DFT results

Calculations on the (11-20) facet of IGZO (InGaZnO4) in R3m, No. 160 (d_slab = 8.4 Å) with revPBE (remark: doubtful: the cell's symmetry or starting geometry may have kept it from a lower structure) yield a computed direct gap Eg,dir of 1.546 eV. Experiment gives bulk InGaZnO4 (R-3m) a band gap of 3.27 eV (powder, optical gap). With DFT (PBEsol), we obtain for TiZr2NbO8 in Pmmm (remark: doubtful) a b of 6.730 Å. With PET-OMat-S (machine-learned potential), we obtain for Al2NiCoO6 in R3, No. 146 a Hill-averaged shear modulus GH of 109.0 GPa, an isotropic Young's modulus in the Voigt–Reuss–Hill (VRH) scheme of 276.9 GPa, a max. Γ phonon freq. (computed cell) of 683.1 cm-1, an E_mix (ref. CoAlO3 and NiAlO3, both R-3) of 2.500 meV per atom, a Poisson's ratio νH in the Hill approximation of 0.271 and an aggregate compressional wave velocity VP of 8.404 km s⁻¹. With DFT (PBEsol), we obtain for a neutral missing Se atom (next to 1 Cd and 3 Hg) in ordered Cd0.6Hg0.4Se0.4Te0.6 in Cm, No. 8 (30-atom simulation cell) an average outward displacement of the defect's nearest neighbors of 0.057 Å and a maximum host-atom displacement Δr_max of 1.377 Å. With DFT (PBE), we obtain for a Ce dopant on a Si site in beta-silicon nitride (on 1 of 12 sublattice sites) (remark: doubtful) an energy of substitution of 2.83 eV. Calculations on a Si dopant on a P site (next to 3 Al and 1 In) in ordered In0.25Al0.75P0.5As0.5 in Pm, No. 6 (biaxial strain: +2.4%, strain plane: (001) ({0001} in the hexagonal basis), doping level: 1 in 8) with PET-OMat-S (machine-learned potential) yield an energy of substitution of 1.67 eV. Calculations on a (11-20) film of InGaNAs (about 7 Å thick (on the ordered crystal's own axes), with P for the outermost As) with DFT-LDA yield a CBM depth below vacuum of 4.64 eV. Calculations on a 2D form of Fe2AsCl in P4mm, No. 99 (3L) with DFT-LDA yield a magnetization M of 1.23 μ_B/atom. With PW91, we obtain for ordered Ge0.5Sn1.5SiN4 in Pm, No. 6 (remark: doubtful: it includes the strain energy of another functional's geometry) an enthalpy of formation of -0.11 eV/atom. Calculations on the ordered Ga0.4Al0.6P0.2As0.8 (100) surface in I-4m2, No. 119 (d_slab = 4.0 Å) with PET-MAD-S 1.6 (machine-learned potential) yield a surface energy σ of 0.66 J m-2. Calculations on a 2D form of InSbTe3 with DFT (PBE) yield an E_vac − E_VBM of 5.03 eV. Calculations on the Al2CoPtRu2 (110) surface in P4mm, No. 99 (d_slab = 4.1 Å) with r2SCAN meta-GGA yield a magnetization M of 0.32 μ_B/atom. With RPBE, we obtain for the PbCaTe2 (11-20) surface in R-3m, No. 166 (d_slab = 6.8 Å) an E_vac − E_VBM of 4.04 eV. With PET-OMat-S+D3(BJ) (machine-learned potential), we obtain for wurtzite GaSb in P63mc an enthalpy of formation of -0.08 eV/atom. In the lab, GaSb (F-43m) shows a formation enthalpy of -0.217 eV/atom (298 K). Calculations on MgSn2O5 in Cmcm with SevenNet-l3i5 (machine-learned potential) yield a volume of 13.5 Å³ per atom. Calculations on zinc metasilicate (ZnSiO3) in C2/m, No. 12 with DFT (PBEsol) (remark: without LO-TO splitting) yield a highest-frequency Γ mode without LO–TO splitting of 908 cm-1.